According to PBE, rhombohedral cesium hexafluorobismuthate in R3̄ has a calculated E_gap of 2.92 eV. According to r2SCAN, monoclinic Zn₃CdSe₂Te₂ in Pm (1 GPa) has a calculated E_gap of 1.15 eV. At the LDA level, H2NiO2 in P-3m1 (started as P-3m1) shows a calculated E_gap of 0.70 eV. As measured, it has a band gap of 3.5 eV (powder, UV-Vis diffuse reflectance edge). According to HSE06@PBE, cubic GaAl₃N₄ in Pm3̄m (12 GPa) has a calculated E_gap of 3.57 eV. In experiments on Al0.75Ga0.25N (alloy, wurtzite, P63mc), the band gap is 5.25 eV (film, 300 K, deep-UV photoluminescence). At the GW (G0W0@PBE) level, trigonal Al₃PAsSb in P3m1 shows a calculated E_gap of 1.06 eV. At the PBEsol level, Ag2AsO3F in C2/c (remark: doubtful: the gap is so narrow that the bands may be crossed or inverted) shows a calculated E_gap of 0.04 eV. At the PBEsol level, monoclinic Sn₂TiZrS₈ in C2/m (-1.2% equibiaxial strain in (001)) (remark: doubtful: the gap is so narrow that the bands may be crossed or inverted) shows a calculated E_gap of 0.11 eV. At the GLLB-SC level, a sheet of WSSe (-1.6% biaxial strain in its plane) shows a calculated E_gap of 2.54 eV. At the HSE06@PBE level, a sheet of Sn₃S₄Se₂ shows a calculated E_gap of 1.69 eV. At the SCAN level, HfTiSiGe in Pmm2 shows a calculated E_gap of 0.00 eV. At the HSE06 level, trigonal SnGeSi₄ in P3m1 (under uniaxial strain of +1.5% in the [11̄00] direction) shows a calculated E_gap of 0.69 eV. According to LDA, monoclinic Y₄AsO₄Cl in P2/m (+1% axial strain along [010] at fixed cross-section) has a calculated E_gap of 0.79 eV. According to r2SCAN, trigonal GaInPAs in P3m1 (-1.6% equibiaxial strain in (0001)) has a calculated E_gap of 0.33 eV. At the HSE06@PBE level, trigonal AlBN₂ in P3m1 shows a calculated E_gap of 5.27 eV. According to PBE+D3(BJ), hexagonal SbB₂As₃ in P6̄m2 has a calculated E_gap of 0.00 eV. At the PBE+D3 level, rhombohedral Sn₂CdAs₂ in R3̄m shows a calculated E_gap of 0.00 eV. At the PBEsol level, monoclinic Cu₂AuAgLa₄Se₈ in P2 (+3% axial strain along [010] at fixed cross-section) shows a calculated E_gap of 1.03 eV. According to HSE06@PBE, tetragonal SnZrBa₂O₆ in P4/mmm (+3% equibiaxial strain in (100)) has a calculated E_gap of 3.35 eV. Experimentally, unstrained BaZr0.5Sn0.5O3 (alloy, Pm-3m) has a band gap of 4.2 eV (UV-vis diffuse reflectance at room temperature). According to HSE06@PBE, tetragonal SnPbCa₂F₈ in P4mm has a calculated E_gap of 4.32 eV. According to PBE, corundum-type In2O3 in R-3c has a calculated E_gap of 1.19 eV. Measurements on it find a band gap of 3.0 eV (corundum type, approximate). According to PBE0@PBE, rhombohedral Mg₂PBr in R3m has a calculated E_gap of 1.88 eV. At the PBE level, monoclinic LiGeTaO₅ in C2/c (under uniaxial strain of -1.2% in the [010] direction) shows a calculated E_gap of 3.74 eV. According to r2SCANh, tetragonal GeSiO₄ in P4̄2₁m has a calculated E_gap of 4.37 eV. According to HSE06@PBE, hexagonal Sr₂CsAsCl₂ in P6̄m2 has a calculated E_gap of 1.16 eV. At the PBE+D3(BJ) level, tetragonal ZnMgO₂ in P4̄m2 (4 GPa) shows a calculated E_gap of 2.07 eV. When ZnMgO2 (alloy, P63mc) is measured, the band gap is 4.5 eV (film). According to PBEsol, monoclinic Sn₄SiGe₃ in Cm (+3% equibiaxial strain in (001)) has a calculated E_gap of 0.00 eV. At the HSE06@PBE level, matlockite-type bismuth oxychloride (under uniaxial strain of -2% in the [001] direction) shows a calculated E_gap of 3.63 eV. In the lab, unstrained BiOCl (P4/nmm) shows a band gap of 3.29 eV (powder, optical absorption edge). At the HSE06@PBE level, Sr3Hf2ZrO9 in P4/mmm shows a calculated E_gap of 5.39 eV. According to PBEsol, 2H-SiC in P63mc (+1.6% biaxial strain in the (10-10) plane) has a calculated E_gap of 2.01 eV. Measurements on unstrained SiC (2H, P63mc) find a band gap of 3.3 eV (298 K, indirect, approximate). At the HSE06 level, cubic scandium nitride in Fm3̄m (constrained to the InN lattice) shows a calculated E_gap of 1.14 eV. As measured, unstrained ScN (Fm-3m) has a band gap of 0.9 eV. According to LDA, delta′-niobium nitride in P6₃/mmc has a calculated E_gap of 0.00 eV. Experiment gives NbN (δ, cubic, Fm-3m) a band gap of 0 eV (a metal, no gap). At the PBE0 level, half-Heusler PtTiGe shows a calculated E_gap of 2.28 eV.